Computed values

LaAgO2 [R-3m] | B3LYP | calculated smallest direct gap: 4.803 eV
Pb3SeTe2 [P3m1] | HSE06 | calculated smallest direct gap: 1.479 eV
Si3Ge13 [P3m1] | HSE06 | calculated smallest direct gap: 0.696 eV
Al₃P₂As [P3m1], +0.75% uniaxial strain along [0001] | GW (G₀W₀@PBE) | calculated smallest direct gap: 3.148 eV
MgH₂O₂, isolated sheet | PBE | calculated smallest direct gap: 3.305 eV
SrZn₂Sb₂ [P3̄m1] | LAK (remark: doubtful: the gap is so narrow that the bands may be crossed or inverted) | calculated smallest direct gap: 0.093 eV; vs expt.: band gap 0.27 eV (polycrystal, thermal gap from the Seebeck maximum)
TaSbV₂O₁₀ [P4], +1.6% biaxial strain in the (001) plane, other dimensions held | RPBE | calculated smallest direct gap: 2.014 eV
AuBiCl₄ [Cmmm], at 1.5 GPa | HSE06@PBE | calculated smallest direct gap: 2.007 eV